At the PBEsol level, monoclinic InMnF3 (100) (space group C2/m) (10.8-Å-thick slab) (remark: not the ground state) shows a surface energy of 0.19 J/m².

At the r2SCAN+rVV10 level, neutral V_{Ni} (8-fold site) in tetragonal Pt2Ni3Al5 (space group P4/mmm) (40-atom supercell) shows a density of states within about 0.4 eV of the Fermi level of 0.385 states/eV per atom.

At the HSE06 level, cubic Sc2Ni6B (111) (space group Fm-3m) (17.3-Å-thick slab) shows a work function of 4.44 eV.

At the r2SCAN+rVV10 level, Mn_{Cu} in cubic Rh2CuSi (space group Fm-3m) (substitution level 1/8) shows a density of states within about 0.4 eV of the Fermi level of 0.369 states/eV per atom, a spin polarisation near the Fermi level of -0.49 %, a net spin moment of the cell of 5.163 μB and a largest spin moment on one atom of 3.912 μB.

At the r2SCAN level, neutral Co_{Pt} in tetragonal FeCo2Pt (space group P4/mmm) (32-atom supercell) shows a mean outward shift of the defect site's first shell of neighbours of -0.055 Å and a largest shift of a host atom of 0.060 Å.

According to r2SCAN, neutral Cu_{S} in trigonal CsCu3S2 (space group P-3m1) (36-atom supercell) has a mean outward shift of the defect site's first shell of neighbours of 0.155 Å and a largest shift of a host atom of 0.405 Å.

According to PBEsol, monoclinic RhSbO4 (space group P2_1/c) (remark: without LO-TO splitting) has a highest zone-center phonon of 708 cm⁻¹.

According to HSE06, rhombohedral CoNi2Al2 (0001) (space group R-3m) (9.7-Å-thick slab) (remark: doubtful: it includes the strain energy of another functional's geometry) has a surface energy of 1.59 J/m².

At the r2SCAN level, Te_{Fe} in rhombohedral diiron trioxide (space group R-3c) (substitution level 1/16) (remark: doubtful) shows a density of states within about 0.4 eV of the Fermi level of 0.346 states/eV per atom, a spin polarisation near the Fermi level of -97.46 %, a net spin moment of the cell of 72 μB and a largest spin moment on one atom of 4.033 μB.

At the rVV10 level, monoclinic PdSnSe4 (space group C2/m) shows a formation energy of -0.29 eV per atom.

At the SevenNet-0 (machine-learned potential) level, tetragonal ScZr3Cu4 (110) (space group P4/mmm) (4.5-Å-thick slab) shows a surface energy of 1.43 J/m².

According to SevenNet-0 (machine-learned potential), the (11-20) surface of PtPdNi2 (space group R-3m) (8.0 Å film) has a surface energy of 1.86 J/m².

At the HISS level, rhombohedral NiTeO2 (space group R-3m) shows a largest spin moment on one atom of 1.756 μB.

At the r2SCAN+rVV10 level, a nanosheet of 4H-gallium monoselenide (1-layer slab) shows an electron affinity of 3.53 eV. In the lab, GaSe (phase not stated) shows an electron affinity of 3.35 eV.

According to PBEsol, monoclinic MgSnGe2O7 (space group C2) has a calculated widest gap near the Fermi level of 2.654 eV and a calculated gap between filled and empty levels of 2.654 eV.

According to HSEsol, TaCo8 (space group I4/mmm) has a density of states within about 0.2 eV of the Fermi level of 0.402 states/eV per atom, a spin polarisation near the Fermi level of -2.66 % and a largest spin moment on one atom of 1.926 μB.

At the GW (G₀W₀@r2SCAN) level, O_{F} (site 4 of 6) in triclinic MgBi2F12 (space group P-1) (substitution level 1/24) shows a calculated widest gap near the Fermi level of 4.691 eV and a calculated gap between filled and empty levels of 4.691 eV.

At the r2SCAN level, hexagonal MgNi3 (0001) (space group P6_3/mmc) (6.2-Å-thick slab) shows a work function of 4.33 eV.

At the r2SCAN level, neutral Nb_{i} in trigonal Nb10Si6C (space group P-31m) (34 atoms per supercell, pure elements as reference) shows a formation energy of 5.20 eV.

At the HSE06 level, Cd_{Pt} in L12 Pt3In (substitution level 1/24) shows a density of states within about 0.4 eV of the Fermi level of 0.484 states/eV per atom.

According to PBEsol, K_{Ba} (10-fold site) in orthorhombic barium trisulfide (space group P2_12_12) (substitution level 1/8) has a calculated widest gap near the Fermi level of 0.751 eV and a calculated gap between filled and empty levels of 0.000 eV. In the lab, BaS3 (P-421m) shows a band gap of 2.51 eV (nanostructure, diffuse reflectance).

At the MACE-MPA-0 (machine-learned potential) level, half-Heusler ThRhSb (110) (7.0-Å-thick slab) shows a surface energy of 1.06 J/m².

According to PBEsol, As_{Si} in trigonal Sc3PdAl3Si2 (space group P31m) (substitution level 1/6) (remark: doubtful: the average over energy may be far from the value at the Fermi level itself, and can even change the other way) has a density of states within about 0.4 eV of the Fermi level of 0.461 states/eV per atom.

According to r2SCAN+SOC, ScPtPdIn (space group F-43m) has a density of states within about 0.4 eV of the Fermi level of 0.459 states/eV per atom.